Mg2Cd4TeSe5 (P1) / HSE06 / calculated E_g: 2.0 eV
KGaPo2 (I4/mcm, #140), (101) slab, t_film = 8.2 Å / PBEsol / calculated E_g: 1.0 eV
Cu4CdHgSn2Te8 (Amm2, #38) / LDA / calculated E_g: 0.0 eV
LaTlSSe (R3m, #160) / N12-SX / calculated E_g: 2.7 eV
LaFe2Si (R3m, #160) / HSE06 / calculated E_g: 0.0 eV
NbVS5 (P21/m, #11), two-dimensional structure, 2 ML / vdW-DF2 / calculated E_g: 0.0 eV
Sr3NBi (P63/mmc, #194) / HSE06 / calculated E_g: 0.8 eV; vs lab value: Sr3NBi (Pm-3m): band gap 0.89 eV (powder, diffuse reflectance)
BaRhPd2Ga4 (R-3m), (11-20) surface, 4.2 Å film / HSE06 / calculated E_g: 0.0 eV